DFT results

| compound | space group | case | experiment | method | remark | result |
|---|---|---|---|---|---|---|
| manganese(II) selenide | #166 | - | - | PBEsol | - | lattice parameter a 3.753 Å; lattice parameter c 9.151 Å |
| Cd3 Mg4 S5 Se3 Zn1 | #8 | - | - | PBE | - | average distance from Zn to its 4 nearest neighbors 2.458 Å; average distance from Mg to its 4 nearest neighbors 2.515 Å |
| Mo1 S1 Se3 W1 | #8 | neutral interstitial molybdenum (Mo_i), 24 atoms per supercell, pure elements as reference | - | LDA | doubtful: it includes the strain energy of another functional's geometry | defect formation enthalpy ΔHf 2.71 eV |
| ordered RuGe0.5Si0.5 | #4 | - | RuGe0.5Si0.5 (alloy, P213): band gap 0.2 eV (electrical transport) | HSE06 | doubtful: the step to a band edge, which was taken from another method's bands, may not hold here | theoretical band gap 0.62 eV |